Calculated properties

Task: estimate the PW91 result for α-quartz SiO2 [P3121] (-2.4% biaxial strain in the (0001) plane).
Answer: volume 12.3 Å³ per atom
In experiments on unstrained SiO2 (P3221), the volume is 12.55 Å³/atom (diffraction).

Task: estimate the DFT-PBEsol result for FeB-type YPt.
Answer: volume 21.4 Å³ per atom

Task: estimate the optB88-vdW result for TiSi2-type TiGe2.
Answer: volume 16.8 Å³ per atom
Experiment gives TiGe2 (Fddd) a volume of 15.97 Å³/atom (diffraction).

Task: estimate the PBE+U result for K2Ti7Cr2O19 [#12].
Answer: volume 12.2 Å³ per atom

Task: estimate the DFT-PBEsol result for Ga5P4As [#160] (at 2 GPa).
Answer: volume 20.2 Å³ per atom

Q: What does MACE-MPA-0 (machine-learned potential) give for VMnB4 [#47] (+2.4% biaxial strain in the (100) plane)?
A: The volume is 7.9 Å³ per atom.

Q: What does DFT (LDA) give for orthorhombic CaHfO3 [Pnma]?
A: The volume is 12.2 Å³ per atom.

Task: estimate the r2SCAN+D3(BJ) result for Se [#152] (remark: doubtful: it relaxed to a cell whose proportions differ from the given one's by over 8%).
Answer: volume 26.9 Å³ per atom
Experiment gives it a volume of 27.10 Å³/atom (diffraction).

Q: What does DFT-r2SCAN give for Sn2CGe [#115] (at 6 GPa)?
A: The volume is 20.5 Å³ per atom.

Task: estimate the PET-OMat-S (machine-learned potential) result for TaNbCN [#174] (+2% uniaxial strain along [0001]).
Answer: volume 12.1 Å³ per atom

Task: estimate the PET-OMat-S (machine-learned potential) result for SrSnCSe [R3m] (at 2 GPa).
Answer: volume 28.1 Å³ per atom

Task: estimate the PET-OMat-S (machine-learned potential) result for Mg3CTe [Pm-3m] (+0.8% biaxial strain in the (001) plane).
Answer: volume 18.3 Å³ per atom